At the MACE-MPA-0 (machine-learned potential) level, Cu1 O1 S1 Sr1 [Pm] (remark: without LO-TO splitting) shows a highest zone-center phonon frequency of 438 cm-1.
According to GFN1-xTB (tight binding), wurtzite InN (+3% equibiaxial strain in (10-10)) (remark: without LO-TO splitting) has a highest zone-center phonon frequency of 419 cm-1. As measured, InN (F-43m) has a highest zone-centre phonon of 457 cm⁻¹ (film, Raman scattering).
At the DFT-PBE level, Br1 Cl2 Rb3 [P-3m1] (remark: without LO-TO splitting) shows a highest zone-center phonon frequency of 107 cm-1.
At the PET-OMat-S (machine-learned potential) level, Ga1 N8 Sc5 Y2 [P4/mmm] (remark: without LO-TO splitting) shows a highest zone-center phonon frequency of 624 cm-1.
At the PET-OMAD-S (machine-learned potential) level, cubic perovskite PbMoO3 [Pm-3m] (remark: without LO-TO splitting) shows a highest zone-center phonon frequency of 560 cm-1.
At the DFT-PBEsol level, rock-salt LaTe [Fm-3m] (remark: without LO-TO splitting) shows a highest zone-center phonon frequency of 157 cm-1.
At the DFT-PBE level, SnC3O8 [C2/m] (remark: without LO-TO splitting) shows a highest zone-center phonon frequency of 1030 cm-1.
At the DFT-PBEsol level, SiGe [Pmna] (-3% biaxial strain in the (001) plane) (remark: without LO-TO splitting) shows a highest zone-center phonon frequency of 512 cm-1. In the lab, Si0.5Ge0.5 (diamond-type random alloy, Fd-3m) shows a highest zone-centre phonon of 490 cm⁻¹ (film, 300 K, Raman scattering).
According to PET-MAD-S 1.6+D3(BJ) (machine-learned potential), 2H-AgGaO$_{2}$ (-3.6% equibiaxial strain in (0001)) (remark: without LO-TO splitting) has a highest zone-center phonon frequency of 708 cm-1. Measurements on unstrained AgGaO2 (3-layer polytype, R-3m) find a highest zone-centre phonon of 674 cm⁻¹ (powder, Raman).
According to SevenNet-0 (machine-learned potential), O6 Pb2 Sn1 Zr1 [I4mm] (remark: without LO-TO splitting) has a highest zone-center phonon frequency of 746 cm-1.
According to PET-OMat-S (machine-learned potential), Hg4 Se3 Te1 [P-43m] (remark: without LO-TO splitting) has a highest zone-center phonon frequency of 146 cm-1.
At the PET-OMat-S (machine-learned potential) level, Ag1 Cu1 Ir1 [P3m1] (remark: without LO-TO splitting) shows a highest zone-center phonon frequency of 219 cm-1.